Calculated properties

## beta-magnesium pyrovanadate, ε_biax = -1.5% in the (001) plane
HSE06 results
average volume per atom: 12.0 Å^3/atom
measured: unstrained Mg2V2O7 (P-1): volume 12.13 Å³/atom (diffraction)

## Rb2GeSe2O8 (R-3m)
revTPSS results
average volume per atom: 15.7 Å^3/atom

## CrCsTe2 (R3m), ε_biax = -0.5% in the (0001) plane
r2SCAN results
average volume per atom: 32.7 Å^3/atom

## Ni2Co3Mn3 (Immm), ε_biax = +3% in the (100) plane
PBEsol results
average volume per atom: 11.1 Å^3/atom

## Au2Pd9Mn (P4/mmm)
PBEsol results
average volume per atom: 14.8 Å^3/atom

## Pb2SiC (R3m), at p = 0.5 GPa
PBEsol results
average volume per atom: 21.0 Å^3/atom

## BiAgSrBa (F-43m), ε_biax = -2% in the (111) plane
PET-OMAD-S (machine-learned potential) results
average volume per atom: 32.7 Å^3/atom

## InMnGaF6 (P312)
LDA results
average volume per atom: 15.3 Å^3/atom

## Ga2Pd5Mg (I4/mmm)
r2SCAN+rVV10 results
average volume per atom: 14.7 Å^3/atom

## Mg2Ge3ZnS6 (P2/m)
CHGNet 0.3.0 (machine-learned potential) results
average volume per atom: 18.9 Å^3/atom

## BiIn2Au3Co2 (Pmm2), at p = 8 GPa
PET-OMat-S (machine-learned potential) results
average volume per atom: 18.0 Å^3/atom

## InGeP (P3m1)
PET-OMat-S (machine-learned potential) results
average volume per atom: 25.7 Å^3/atom

## Pt2Zn4InSi (P-6m2)
PBEsol results
average volume per atom: 16.1 Å^3/atom

## Zn4Cd3SSe6 (Cm)
PET-MAD-S 1.6 (machine-learned potential) results
average volume per atom: 24.7 Å^3/atom

## LiAg3La4 (Pmm2)
PBEsol results
remark: doubtful: it relaxed to a cell whose proportions differ from the given one's by over 8%
average volume per atom: 27.1 Å^3/atom

## SnMg4O5 (I4)
SOGGA results
average volume per atom: 11.4 Å^3/atom

## Ga7N2P2As3 (Cm)
GFN1-xTB (tight binding) results
average volume per atom: 19.9 Å^3/atom

## δ-SnAu
HISS+SOC results
average volume per atom: 22.5 Å^3/atom
measured: volume 22.35 Å³/atom (diffraction)

## α-bismuth
PBEsol results
average volume per atom: 34.4 Å^3/atom
measured: volume 35.39 Å³/atom (diffraction)

## C14H16N2S6 (P-1), at 4 GPa
rVV10 results
average volume per atom: 9.5 Å^3/atom

## Pb2Cd2SSe3 (Cm), at 1.5 GPa
r2SCAN results
average volume per atom: 24.8 Å^3/atom

## SnZrLi8O8 (Amm2)
HSE06 results
average volume per atom: 10.5 Å^3/atom

## MnP-type palladium monosilicide, [010] axis strained uniaxially by +1.5%
PET-OMat-S (machine-learned potential) results
average volume per atom: 15.1 Å^3/atom
measured: unstrained PdSi (Pnma): volume 14.51 Å³/atom (diffraction)

## Cu3AsSe4 (P-43m)
HSE06 results
average volume per atom: 21.5 Å^3/atom

## Zn2Fe3Ho (P6/mmm)
r2SCAN results
average volume per atom: 15.4 Å^3/atom

## AlTi2BaO6 (Cm), [001] axis strained uniaxially by +2%
r2SCAN results
average volume per atom: 11.3 Å^3/atom

## IrTi (P4/mmm), [001] axis strained uniaxially by -2.4%
r2SCAN results
average volume per atom: 14.8 Å^3/atom
measured: unstrained IrTi (P4/mmm): volume 14.74 Å³/atom (diffraction)

## Ga6BAs7 (R3m)
PBEsol results
average volume per atom: 21.4 Å^3/atom

## Ta3Ru (P21/m)
r2SCAN results
average volume per atom: 16.9 Å^3/atom

## CS14 (R-3m), at p = 1 GPa
rVV10 results
average volume per atom: 23.9 Å^3/atom
measured: CS14 (R-3m) at ambient pressure: volume 25.30 Å³/atom (diffraction)

## CrMo8 (I4/mmm)
PBEsol results
average volume per atom: 14.9 Å^3/atom

## GdCoC2 (Cc)
SevenNet-l3i5 (machine-learned potential) results
average volume per atom: 12.4 Å^3/atom